PBEsol gives BaSiTe3 in P-1 a lowest optical-branch frequency at the BZ center (negative for an imaginary mode) of 29.58 cm⁻¹.
r²SCAN predicts that Au3 Cs3 F3 K1 Rb2 in Cm has a mean atomic volume of 31.8 Å3/atom.
OFR2 gives Al1 Au1 Nb1 in I4mm an E_f of -0.32 eV atom⁻¹.
SCAN+rVV10 gives BiSBr in P21/m a calculated minimum direct band gap of 1.904 eV. Experiment gives BiSBr (Pnma) a smallest direct gap of 2.03 eV (film, photothermal deflection spectroscopy).
HISS gives Fr2MoOBr5 in I4mm a magnetic moment per atom of 0.11 μ_B/atom.
PBEsol predicts that Co5 Fe1 Ge2 in I4/mmm has a density of states within about 0.4 eV of the Fermi energy of 1.361 states/eV per atom, a spin polarization near EF of -56.14 %, a Voigt–Reuss–Hill shear modulus of 69.50 GPa, a Young's modulus (Voigt–Reuss–Hill average) of 188.2 GPa, a maximum zone-centre vibrational frequency of the computational cell of 297.2 cm⁻¹ and a largest single-site spin moment (m_max) of 2.400 Bohr magnetons.
PBEsol gives Ba1 Pt2 Y1 in P4/mmm an E_f of -0.92 eV atom⁻¹.
PBEsol gives Al1 Pd2 Y1 in R3̄m a bulk resistivity × MFP, directional mean of 9.698 10⁻¹⁶ Ω m², a product of resistivity and electron mean free path in the ab plane of 7.998 10⁻¹⁶ Ω m², a product of resistivity and electron mean free path along the c direction of 16.88 10⁻¹⁶ Ω m², a νH of 0.330, a polycrystalline P-wave velocity of 4.498 km s⁻¹ and a S-wave velocity of the polycrystalline material of 2.268 km s⁻¹.
PBEsol gives Pd1 Pt3 Y2 Zn2 in P3m1 (remark: without LO-TO splitting) a highest Γ-point phonon frequency of 199 cm⁻¹.
PBEsol gives Be4 Cd1 S4 Se1 in I4̄m2 (remark: doubtful) an electron effective mass of 0.38 m_0.
r²SCAN gives Cd1 S1 Se1 Zn1 in P4̄m2 (lattice parameters set to MgZnSSe values) a calculated band gap of 1.70 eV. Experiment gives Cd0.5Zn0.5S0.5Se0.5 (wurtzite, P63mc) a band gap of 2.45 eV (film, 300 K, optical transmission).
vdW-DF2 gives Mg5 O6 Zn1 in P4/mmm (P = 6 GPa) a mean atomic volume of 9.8 Å3/atom.